First-principles data

When Ga₃BAs₄ (P4̄3m, No. 215) is calculated with PBE (remark: doubtful), the static k value is 18.0. We ran PBEsol on Pb₂ZrTiO₆ (lead zirconate titanate 50/50) (P4mm, No. 99) and found that its static k value is 134.3. Experimentally, PbZr0.5Ti0.5O3 (tetragonal perovskite, mainly c-axis oriented, slight rhombohedral content, P4mm) has a static permittivity of 250 (film, along c, 300 K, LCR meter). When Na4Br3Cl (Pm-3m) is calculated with PBEsol, the static k value is 7.1. When ilmenite zinc tin trioxide is calculated with PBE, the static k value is 15.9. We ran PBE on MgZnSe₂ (P6₃mc, No. 186) and found that its static k value is 9.1. When NaLi₂N₃O₆ (Imm2, No. 44) is calculated with PBE, the static k value is 17.9. When hexagonal LaBr3 (P63/m) is calculated with PBEsol, the static k value is 9.7. We ran PBEsol on ScGaO3 (R3c) and found that its static k value is 18.0. We ran PBEsol on Mg3ZnF8 (Immm) and found that its static k value is 6.0. We ran PBEsol on SnGeSi₂O₈ (C2, No. 5) and found that its static k value is 5.2. We ran PBE on GeSi₃O₈ (Immm, No. 71) and found that its static k value is 13.0. We ran r2SCAN+D3(BJ) on K₂S₃ (dipotassium trisulfide) (Cmc2₁, No. 36) and found that its static k value is 6.6. When ScAlP₂ (P3m1, No. 156) is calculated with PBEsol, the static k value is 12.8. We ran PBEsol on Na2GeO3 (Cmc21) and found that its static k value is 6.1. When ilmenite CdTiO3 (R-3) is calculated with PBEsol, the static k value is 21.6. Experimentally, CdTiO3 (R-3) has a static permittivity of 20 (powder, along c, infrared reflectance). We ran PBEsol on α-GaPO4 (P3121) and found that its static k value is 5.9. In experiments on it, the static permittivity is 6.6 (alpha-quartz type, single crystal, along c, 298 K, unclamped, at 1 kHz).